First-principles data

Crystal, Symmetry, Case, Method, Remark, Result, measured
Pb2SnS2Se, Imm2, +1.5% biaxial strain parallel to (001), DFT (PBEsol), -, volume 26.3 Å³ per atom, -
CsKBr2, P-3m1, "(0001) in-plane biaxial strain of +1.5%, no out-of-plane cell relaxation", PET-OMat-S (machine-learned potential), without LO-TO splitting, highest zone-center phonon frequency 111 cm⁻¹, -
Y2AlGaO6, R3, -, DFT-LDA, doubtful: it includes the strain energy of another functional's geometry, formation energy -3.35 eV per atom, -
WTe2 (tungsten ditelluride), R3m, -, optB88-vdW, -, bulk modulus 37 GPa, -
Pb4HgS4Se, Cm, -, DFT (PBE), doubtful, hole mass (harmonic mean over directions) 0.306 m_e, -
Ba2TiSnO6, P4/mmm, uniaxial strain ε = +4.5% along [110], r2SCAN meta-GGA, -, lattice constant a 4.154 Å; lattice constant c 8.020 Å; density 6.456 g/cm³; mean distance to the nearest neighbour 2.188 Å; shortest distance from Ti to its first shell of neighbours 1.934 Å; longest distance from Ti to its first shell of neighbours 2.077 Å, -
hawleyite (cadmium sulphide), -, pressure: 2 GPa, LDA+SOC, -, hole mass (harmonic mean over directions) 0.256 m_e, CdS (P63mc) at ambient pressure: hole mass 0.8 m_e (density-of-states)
L12 Fe3Pt, Pm-3m, -1% biaxial strain parallel to (001), CHGNet 0.3.0 (machine-learned potential), -, "energy relative to the unstrained cell 0.245 meV/atom; mean in-plane stress, positive in tension -0.323 GPa", -
W2PtSi3, Cm, on the lattice of W2GeSi3, DFT (PBEsol), -, density of states within about 0.2 eV of the Fermi level 0.486 states/eV per atom, -
rhombohedral cesium germanium triiodide, -, +1% biaxial strain parallel to (11-20), DFT (PBEsol), without LO-TO splitting, highest zone-center phonon frequency 134 cm⁻¹, -
Hg2SSe, P3m1, -2.25% biaxial strain parallel to (0001), DFT (PBE), -, "energy relative to the unstrained cell 7.822 meV/atom; mean in-plane stress, positive in tension -1.805 GPa", -
orthorhombic lanthanum yttrium oxide, -, initial structure: Pnma, DFT (PBEsol), doubtful: it includes the strain energy of another functional's geometry, formation energy -3.55 eV per atom, -
BaVO2S, Pmm2, no spin, PBE+U, -, calculated band gap 0.00 eV, -
KYAu2Al2, Cm, -, PET-OMat-S (machine-learned potential), -, lowest optical phonon at the zone centre (negative if imaginary) 66.33 cm⁻¹, -
TaSiC2, P3m1, -, DFT (PBEsol), -, volume 12.2 Å³ per atom, -
Ga2AlN3, P3m1, +3% uniaxial strain along [11-20], B3LYP, -, calculated smallest direct gap 4.075 eV, "Ga2AlN3 (alloy, P63mc): band gap 4.09 eV (film, photoluminescence peak)"